Calculated properties

GLLB-SC gives In6AlGaS8 (space group #38) a calculated energy band gap of 1.6 eV.

HSE06@PBE gives Li2NbBiO6 (space group #148) ((0001) biaxial strain, ε∥ = +2.25%, ε⊥ = 0) a calculated energy band gap of 2.4 eV.

PBE predicts that Sr2NiCoO6 (space group #123) has a calculated energy band gap of 0.0 eV.

PBE predicts that GeSi5N8 (space group #166) has a calculated energy band gap of 2.5 eV.

LAK gives zinc-blende ZnSe (space group F-43m) a calculated energy band gap of 2.1 eV. Measurements on ZnSe (F-43m) find a band gap of 2.82 eV.

GW (G₀W₀@PBEsol) predicts that HfSnO4 (space group #65) (+1.2% uniaxial strain parallel to [100]) has a calculated energy band gap of 3.9 eV.

PBE0@PBE predicts that InAlN2 (space group #156) has a calculated energy band gap of 2.4 eV. Experiment gives Al0.5In0.5N (alloy, wurtzite, P63mc) an optical gap of 2.56 eV (film, sputtered on sapphire, degenerate n-type 10^20-10^21 cm-3, Burstein-Moss shifted).

GLLB-SC gives BiAlO3 (space group #160) (at 7.5 GPa) a calculated energy band gap of 4.8 eV.

PBE gives HfNbSi2O8 (space group #3) a calculated energy band gap of 0.0 eV.

PBE predicts that Bi4Ti3O12 (space group #12) has a calculated energy band gap of 1.8 eV. Experiment gives Bi4Ti3O12 (phase not stated) a band gap of 3.2 eV.

GW (G₀W₀@PBE) gives ZrO2 (space group P42/nmc) a calculated energy band gap of 5.5 eV. In experiments on ZrO2 (P42/nmc), the band gap is 5.8 eV (tetragonal).

r²SCAN predicts that TiSn2Si3O12 (space group #3) ((100) biaxial strain, ε∥ = +2%, ε⊥ = 0) has a calculated energy band gap of 4.0 eV.

PBEsol gives ZrTa2Mo3C6 (space group #10) ((001) biaxial strain, ε∥ = +2.4%, ε⊥ = 0) a calculated energy band gap of 0.0 eV.

r²SCAN gives GeSi2O6 (space group #21) a calculated energy band gap of 5.3 eV.

GW (G₀W₀@PBE) predicts that B2 KCl (space group #221) has a calculated energy band gap of 7.6 eV. In experiments on KCl (phase not stated), the band gap is 8.5 eV (approximate, exciton absorption not clearly separated, optical absorption).

HSEsol gives In2GaAlO6 (space group #8) a calculated energy band gap of 3.4 eV.

HSE06 predicts that InB2As3 (space group #156) has a calculated energy band gap of 0.0 eV.

GW (G₀W₀@PBE) gives S (space group #152) a calculated energy band gap of 4.3 eV. Experimentally, S (orthorhombic, Fddd) has a band gap of 2.6 eV.

HSE06@PBE gives Na2HgO2 (space group #139) ((001) biaxial strain, ε = +0.8%) a calculated energy band gap of 3.2 eV.

HSEsol gives Ge2Sb2SeTe4 (space group Cm) (remark: doubtful: the gap is so narrow that the bands may be crossed or inverted) a calculated energy band gap of 0.1 eV. Measurements on Ge2Sb2SeTe4 (alloy, R-3m) find a band gap of 0.59 eV (film, FTIR reflectance and ellipsometry).

LAK gives SrPbNb2O6 (space group #123) a calculated energy band gap of 0.0 eV.

HSE06@PBE gives h-BN (ε = -3% along [1-100], all other strain components zero) (remark: doubtful: the cell may not be fully relaxed) a calculated energy band gap of 4.9 eV. As measured, unstrained BN (hexagonal, P63/mmc) has a band gap of 6.4 eV (approximate).

PBE0@PBE predicts that KBe2BO3F2 (space group #155) (R32 phase prior to relaxation) has a calculated energy band gap of 8.8 eV. In experiments on it, the optical gap is 9.7 eV (7 K, lowest).

WC gives paraelectric LiTaO3 ((0001) biaxial strain, ε = +4.5%) a calculated energy band gap of 3.0 eV. When unstrained LiTaO3 (R3c) is measured, the band gap is 4.7 eV.

HSE06@PBE predicts that Ca2PI (space group #166) has a calculated energy band gap of 2.6 eV.

r²SCANh predicts that ScCuS2 (space group #156) has a calculated energy band gap of 1.8 eV. Experiment gives ScCuS2 (P3m1) a band gap of 2.05 eV (powder, diffuse reflection spectroscopy).

HSE06@PBE gives GaAl3B2N6 (space group #156) (at 4 GPa) a calculated energy band gap of 5.1 eV.

SCAN predicts that VW3MoC4N (space group Cm) has a calculated energy band gap of 0.0 eV.

HSE06@PBE gives Ge2SeTe (space group Cm) (Cm order with 39% unlike pairs) a calculated energy band gap of 0.5 eV.

SCAN gives LaYSe3 (space group #156) a calculated energy band gap of 2.0 eV.

r²SCAN predicts that WIrO6 (space group #123) (-2.4% uniaxial strain parallel to [001]) has a calculated energy band gap of 0.0 eV.

PBEsol gives BaSrZr2O6 (space group #25) (ε = -1.5% along [010], all other strain components zero) a calculated energy band gap of 3.3 eV.